Simulation summary

According to MACE-MPA-0 (machine-learned potential), trigonal BaInTeO6 (space group #149) has a bulk modulus B of 64 GPa. At the r2SCAN meta-GGA level, cubic Ca2AgIn (space group #225) shows a bulk modulus B of 40 GPa. At the HSE06 hybrid DFT level, Cu3Au-type MgPt3 shows a bulk modulus B of 204 GPa. According to DFT (PBEsol), hexagonal SrAu3Zn2 (space group #191) has a bulk modulus B of 95 GPa. According to PET-OMAD-S (machine-learned potential), orthorhombic Zr3SiC (space group #63) has a bulk modulus B of 137 GPa. At the PET-OMat-S (machine-learned potential) level, Nb4Rh (space group R-3m) shows a bulk modulus B of 187 GPa. According to DFT (PBEsol), tetragonal TaCo5Al4 (space group #123) has a bulk modulus B of 199 GPa. According to DFT (PBEsol), orthorhombic Ta5Au (space group #65) has a bulk modulus B of 214 GPa. At the DFT (PBEsol) level, trigonal CdZn5Se4S2 (space group #157) shows a bulk modulus B of 66 GPa. At the r2SCAN+rVV10 level, cubic GeTe (space group Fm-3m) shows a bulk modulus B of 53 GPa. Experimentally, GeTe (R3m) has a bulk modulus of 35 GPa (synchrotron powder XRD in a diamond anvil cell). According to SevenNet-0 (machine-learned potential), MgNbCo2 (space group Fm-3m) has a bulk modulus B of 171 GPa. At the PET-OMat-S (machine-learned potential) level, hexagonal Mg3RuPd2Ge3 (space group #189) shows a bulk modulus B of 100 GPa. According to SevenNet-l3i5 (machine-learned potential), tetragonal CaTaNbRu3 (space group #139) has a bulk modulus B of 130 GPa. At the DFT (PBEsol) level, orthorhombic CoCuPt2NiAl5 (space group #38) shows a bulk modulus B of 175 GPa. At the DFT (PBEsol) level, hexagonal Zr4InSiC2 (space group #187) shows a bulk modulus B of 143 GPa. At the DFT (PBEsol) level, tetragonal Mg8Ga (space group #139) shows a bulk modulus B of 40 GPa.